Calculated properties

compound & space group & case & experimental value & functional & remark & result \\
\hline
Ag2CdSiTe2Se2 & C2 & - & - & HSE06 & - & computed bandgap 1.57 eV \\
tetragonal Er$_{2}$Pd$_{2}$Pt$_{4}$B (erbium palladium platinum boride) & P4/mmm, no. 123 & - & - & r2SCAN & - & formation enthalpy -1.01 eV per atom \\
monoclinic Sc$_{2}$SiO$_{5}$ & C2/c, no. 15 & - & - & DD-RSH-CAM & - & computed bandgap 8.60 eV \\
Zr2AlSi2 & P4/mbm & - & - & r2SCAN & - & ρ$_{calc}$ 5.13 g/cm³; energy above the convex hull of competing phases 107 meV/atom; E$_{coh}$ 5.55 eV per atom; D(E$_{F}$) 0.74 per eV per atom \\
orthorhombic Sr$_{3}$Ru$_{2}$O$_{7}$ (strontium ruthenium oxide) & Cmc2$_{1}$, no. 36 & - & - & r2SCAN & - & elongation of the Wulff polyhedron 1.05; equilibrium morphology flatness 1.425; largest {hkl} Wulff area fraction 43 %; average surface energy γ$_{avg}$ of the Wulff particle 0.98 J/m^2; formation energy of a 5 nm nanoparticle -2.120 eV per atom; equilibrium morphology sphericity 0.86 \\
HP-LaPdSn & - & - & - & r2SCAN & - & ρ$_{calc}$ 8.38 g/cm³; energy above the convex hull of competing phases -45 meV/atom; E$_{coh}$ 4.75 eV per atom; D(E$_{F}$) 0.24 per eV per atom \\
orthorhombic DyCoSi$_{2}$ (dysprosium cobalt silicide) & Cmcm, no. 63 & (111) slab, nonmagnetic calculation & - & r2SCAN & - & surface formation energy 1.65 J/m^2 \\
Ag3Sn2Si3P6 & I-43m & - & - & r2SCAN+rVV10 & - & formation enthalpy -0.17 eV per atom \\
monoclinic CdZn$_{7}$P$_{8}$Se$_{8}$S$_{16}$ & C2, no. 5 & - & - & r2SCAN+D4 & - & bulk modulus B$_{0}$ 31 GPa \\
tetragonal Ta4ZnB (110) surface & P4/mcc & - & - & r2SCAN & - & surface formation energy 2.87 J/m^2 \\
Mg5Hf3 & P-6m2 & (0001) surface, slab: large & - & r2SCAN & - & E$_{ad}$ of O using r²SCAN -2.029 eV \\
monoclinic Sr$_{2}$Pd$_{2}$Sb (strontium palladium antimonide) & C2/c, no. 15 & (111) slab & - & r2SCAN & - & surface formation energy 0.81 J/m^2 \\
cubic In$_{3}$GaO$_{6}$ (indium gallium oxide) & Ia-3, no. 206 & - & - & HSE06 & - & V/N 12.2 Å^3/atom \\
cubic Sc-Tl compound ScTl$_{3}$ (111) & Pm-3m, no. 221 & - & - & r2SCAN & on (111), next to Sc & energy of dissociatively adsorbed H$_{2}$O with adjacent fragments, using the r²SCAN functional -0.89 eV \\
monoclinic CuCdAlS$_{3}$ (copper cadmium aluminum sulfide) & Cm, no. 8 & - & - & an optimally tuned hybrid (PBE-based, with a spin-orbit correction) & - & computed optimally tuned hybrid-functional separation between the lowest direct gap and the fundamental gap 0.00 eV \\
gamma-MoNi$_{3}$ & - & - & - & r2SCAN & - & elastic shear modulus 98 GPa; elastic modulus (E) 262 GPa \\
rhombohedral PbInO$_{2}$ (lead indium oxide) & R-3m, no. 166 & - & - & r2SCAN & - & elastic shear modulus 38 GPa; elastic modulus (E) 103 GPa \\
tetragonal GeTe$_{2}$ (213) & I4/mcm, no. 140 & - & - & r2SCAN+rVV10 & - & surface formation energy 0.12 J/m^2 \\
tetragonal Mg-Ga-Al compound MgGaAl & I4$_{1}$/amd, no. 141 & elements: metals & - & r2SCAN & - & ΔE for the lowest-energy site swap of two unlike atoms 0.18 eV \\
monoclinic Lu$_{15}$BiO$_{16}$Se$_{8}$ (40-3) & Cm, no. 8 & - & - & r2SCAN & - & surface formation energy 0.74 J/m^2 \\
orthorhombic BaPbGeO$_{4}$ & P2$_{1}$2$_{1}$2$_{1}$, no. 19 & - & - & HSE06 & - & computed bandgap 4.73 eV \\
monoclinic La$_{7}$LuTa$_{8}$O$_{8}$N$_{16}$ & Cm, no. 8 & - & - & HSE06 & - & magnetization M 0.00 Bohr magnetons per atom \\
tau4-FeAl$_{3}$Si$_{2}$ & Pbcn, no. 60 & - & - & PBEsol & - & formation enthalpy -0.30 eV per atom \\
monoclinic Nb$_{2}$WSe$_{2}$S$_{4}$ & Cm, no. 8 & - & - & r2SCAN+D4 & - & computed bandgap 0.00 eV \\
tetragonal Al$_{2}$TeS$_{2}$ & I4$_{1}$md, no. 109 & - & - & r2SCAN+rVV10 & - & magnetization M 0.00 Bohr magnetons per atom \\
normal spinel Mg$_{2}$TiO$_{4}$ & - & - & bulk modulus = 152 GPa (cubic inverse spinel, ultrasonic measurements) & r2SCAN & - & bulk modulus B$_{0}$ 167 GPa \\
rhombohedral InNbF$_{6}$ (indium niobium fluoride) & R-3, no. 148 & - & - & r2SCAN & - & formation enthalpy -3.02 eV per atom \\
orthorhombic NbSi (niobium silicide) & Cmcm, no. 63 & Cd in dilute solid solution & - & r2SCAN & - & enthalpy of solution of Cd 1.90 eV; solution energy of Cd at the solubility limit 1.90 eV; change in crystal volume on incorporating a single cadmium impurity 8.9 Å3 \\
hexagonal Re$_{2}$B$_{3}$ (rhenium boride) & P6$_{3}$/mmc, no. 194 & - & - & r2SCAN & - & ρ$_{calc}$ 13.90 g/cm³; energy above the convex hull of competing phases 14 meV/atom; E$_{coh}$ 7.14 eV per atom; D(E$_{F}$) 0.31 per eV per atom \\
trigonal ZnRu$_{2}$O$_{6}$ (zinc ruthenium oxide) & P321, no. 150 & (10-10) slab & - & BEEF-vdW, on RPBE's structures & - & adsorption energy ΔE_H calculated with the BEEF-vdW functional -0.98 eV; adsorption energy ΔE_S calculated with the BEEF-vdW functional -0.01 eV; hydrogen adsorption energy minus sulfur adsorption energy with the BEEF-vdW functional -0.97 eV \\
Sillén-type BaBiO$_{2}$Br & - & - & - & r2SCAN+rVV10 & - & formation enthalpy -2.19 eV per atom \\
triclinic NaSr$_{3}$Zr$_{4}$(AsO$_{4}$)$_{8}$ & P1, no. 1 & - & - & r2SCANh & the magnetic order is undecided & magnetization M 0.02 Bohr magnetons per atom \\